When PtS2 (P-3m1) is measured, the volume is 18.26 Å³/atom (diffraction). We ran r2SCAN+D3(BJ) on 1T-PtS2 (P-3m1) and found that its mean atomic volume is 18.5 Å³ per atom.